Computed values

Task: estimate the r²SCAN result for L12 trinickel aluminide.
Answer: unit-cell parameter a 3.524 Å
Experiment gives it a = 3.57 Å (property table).

Task: estimate the r²SCAN result for GaDy₄SbS₉ in Aea2.
Answer: unit-cell parameter a 13.490 Å, length of lattice vector b 13.839 Å and c-axis lattice parameter 14.101 Å
In the lab, it shows a = 13.476, b = 13.81, c = 14.011 Å (293 K, diffraction, on the paper's own axes).

Q: What does r²SCAN give for InRbS₂ in C2/c?
A: The unit-cell parameter a is 11.181 Å, the length of lattice vector b is 11.181 Å, the c-axis lattice parameter is 15.715 Å and the lattice parameter β is 100.26 °.
Experimentally, InRbS2 (C2/c) has a = 11.065, b = 11.064, c = 15.58 Å (single crystal, 153 K, single-crystal X-ray diffraction, on the paper's own axes).

Q: What does r²SCAN give for K2WO4 in C2/m?
A: The unit-cell parameter a is 12.400 Å, the length of lattice vector b is 6.100 Å and the c-axis lattice parameter is 7.549 Å.
As measured, K2WO4 (C2/m) has a = 12.39, b = 6.105, c = 7.56 Å (crystal structure determination, on the paper's own axes).

Task: estimate the vdW-DF2 result for indium(III) bromide (InBr₃) in C2/m.
Answer: unit-cell parameter a 7.025 Å, length of lattice vector b 12.151 Å, c-axis lattice parameter 6.891 Å and lattice parameter β 109.37 °
Measurements on it find a = 6.646, b = 11.641, c = 6.633 Å (diffraction, on the paper's own axes).

Q: What does PBE+D3 give for lead chlorophosphate (Pb₅(PO₄)₃Cl) in P6₃/m?
A: The unit-cell parameter a is 10.054 Å and the c-axis lattice parameter is 7.322 Å.
Measurements on it find a = 9.97, c = 7.32 Å (apatite).

Q: What does r²SCAN give for rock-salt europium monoxide?
A: The unit-cell parameter a is 5.039 Å.
Experiment gives it a = 5.144 Å (rock salt, 300 K).

Task: estimate the HSE06+D3 result for europium(II,III) sulfide (Eu₃S₄) in I4̄3d.
Answer: unit-cell parameter a 8.412 Å
As measured, it has a = 8.533 Å (Th3P4 type).

Q: What does RPBE give for Pb5S2I6 in C2/m (remark: it relaxed far from the starting structure)?
A: The unit-cell parameter a is 16.945 Å, the length of lattice vector b is 4.651 Å, the c-axis lattice parameter is 15.993 Å and the lattice parameter β is 101.17 °.
Experiment gives Pb5S2I6 (C2/m) a = 14.338, b = 4.437, c = 14.552 Å (single crystal, single-crystal X-ray diffraction, on the paper's own axes).

Q: What does r2SCAN0 give for Ba₂B₆O₁₃H₄ in P2₁?
A: The unit-cell parameter a is 6.809 Å, the length of lattice vector b is 8.677 Å, the c-axis lattice parameter is 8.441 Å and the lattice parameter β is 100.71 °.

Task: estimate the RPBE result for YAB (YAB) in R32.
Answer: unit-cell parameter a 9.419 Å and c-axis lattice parameter 7.407 Å
In the lab, it shows a = 9.286, c = 7.231 Å (huntite-type trigonal, single crystal, 296 K, hexagonal setting, single-crystal X-ray diffraction).

Task: estimate the vdW-DF3-opt2 result for calcium tantalum oxynitride (CaTaO₂N) in Pmc2₁.
Answer: unit-cell parameter a 7.791 Å, length of lattice vector b 5.546 Å and c-axis lattice parameter 5.666 Å